* ordered Ga0.5Al0.5N (space group R3m), temperature: 300: DFT-r2SCAN lattice thermal conductivity along the c axis at 300 K (BTE, r2SCAN) 115.45 W/(m·K)
* Cd2B9N9 (space group P2/m), wavelength: 633, thickness: 10: DFT-r2SCAN lowest plasma energy E_p over electric-field directions 0.00 eV, principal plasma energy ratio ħω_p,mid/ħω_p,max 0.99, photon-energy span of the optically clear window above the lowest-lying plasmon mode 1.97 eV, reflectivity at 633 nm 65 %, plasmonic quality factor −ε_1/ε_2 at 633 nm 0.00, lightness L* 82
* HgVO3 (space group P-1), carriers: holes: HSE06 with spin-orbit coupling where it matters, at 300 K hole density-of-states effective mass (HSE06) 2.09 m0
* Sc3Zr2Mo4C9 (space group R-3m), spin-orbit: if heavy: linear response in r2SCAN electron-phonon coupling strength 1.26
* Na6LaSb3 (space group R-3m), temperature: 900, bands: hse06, doping: 19: Boltzmann transport at a constant relaxation time (r2SCAN's bands fitted to HSE06's, with spin-orbit coupling) thermoelectric power from the band structure alone for 10¹⁹ holes/cm³ at 900 K 454 μV/K, m*_cond (10¹⁹ holes/cm³, 900 K) 0.83 m0, hole Fermi-surface complexity factor (carrier density 10¹⁹ cm⁻³, T = 900 K) 1.8, p-type PF_max (900 K, τ = 10 fs) 30.5 μW/(cm K²), best-axis power factor S²σ at optimal hole doping at 900 K for a relaxation time of 10 fs 40.1 μW/(cm K²), peak σS² along the most favourable axis relative to σS² along the least favourable axis at equal p-type doping (900 K) 3.4
* La3Ge6N11 (space group P4bm): DFT-HSE06 computed bandgap 4.25 eV
* ordered GaTe0.5Se0.5 (space group R3m): DFT-HSE06 computed E_g^dir 0.97 eV; vs measured: GaTe0.5Se0.5 (alloy, monoclinic, C2/m): band gap 1.8 eV (nanostructure, photoluminescence)
* ScZr3MoTc7 (space group Pmm2): DFT-r2SCAN volume per atom 16.4 Å³/atom